First-principles data

a (001)-oriented tetragonal lead tungstate surface (14.9 Å thick film) was studied in PBEsol, where its computed bandgap equals 3.0 eV. Experimentally, bulk PbWO4 (I41/a) has an optical gap of 4.3 eV (exciton peak from polarized reflectivity). Within PBEsol, rock-salt indium phosphide is found to have an electronic DOS in a window of about ±0.2 eV centered on the Fermi energy of 0.525 states/eV per atom and an avg. Fermi velocity v_F of 7.464 10⁵ m/s. K2H4PN (space group Pm, No. 6) was studied in HSE06, where its computed bandgap equals 3.2 eV. Within r2SCAN, substitutional arsenic on the phosphorus site (next to 4 Mo and 2 Ti) in TiMoP2 (space group Imm2, No. 44) (1 out of 18) is found to have a ΔE_sub of 0.6 eV. Within PW91, the (11-20) surface of PtTe (space group R-3m) (7.9 Å film) is found to have an electronic DOS in a window of about ±0.2 eV centered on the Fermi energy of 0.486 states/eV per atom. Within PET-OMat-S (machine-learned potential), a (010)-oriented AgCu4Al5 surface (space group Cm, No. 8) (8.2 Å thick film) is found to have a surface energy of 1.1 J/m2. Neutral yttrium on the scandium site in YScInN3 (space group P3m1, No. 156) (24-atom simulation cell, with respect to the elemental phases) was studied in LDA (remark: doubtful: it includes the strain energy of another functional's geometry), where its energy of formation equals 0.3 eV. Neutral silicon on the germanium site (site 3 of 4) in SiGe (space group Pm, No. 6) (32-atom simulation cell, Ge-rich chemical potentials) was studied in LDA (remark: doubtful: it includes the strain energy of another functional's geometry), where its energy of formation equals 0.0 eV. The (100) surface of C54 TiSi2 (space group Fddd) (3.6 Å film) was studied in PET-OMat-S (machine-learned potential), where its surface energy equals 1.9 J/m2. Within LDA, a (100)-oriented YTeF surface (space group P4/nmm, No. 129) (12.2 Å thick film) (remark: doubtful: it includes the strain energy of another functional's geometry) is found to have a surface energy of 1.0 J/m2. Within SevenNet-0 (machine-learned potential), Ta2NbC3 (space group P-3m1) is found to have an elastic constant C44 of 177.1 GPa. Substitutional germanium on the gallium site in InGaTe2 (space group R-3m, No. 166) (1 out of 7) was studied in PET-MAD-S 1.6 (machine-learned potential), where its ΔE_sub equals 0.5 eV. Within r2SCAN, ZrTiPt2Si4 (space group Pm, No. 6) is found to have an electronic DOS in a window of about ±0.4 eV centered on the Fermi energy of 0.423 states/eV per atom. Within revPBE, a (11-20)-oriented Cd3S2Se surface (space group P3m1, No. 156) (4.3 Å thick film) is found to have an electron affinity χ of 3.6 eV. YScN2 (space group C2/m) was studied in PBEsol, where its compression modulus equals 184 GPa. A neutral vacant sulfur site in lautite (CuAsS) (space group Pnma, No. 62) (24-atom simulation cell, with respect to the elemental phases) was studied in r2SCAN+D3(BJ) (remark: doubtful: it includes the strain energy of another functional's geometry), where its energy of formation equals 2.3 eV.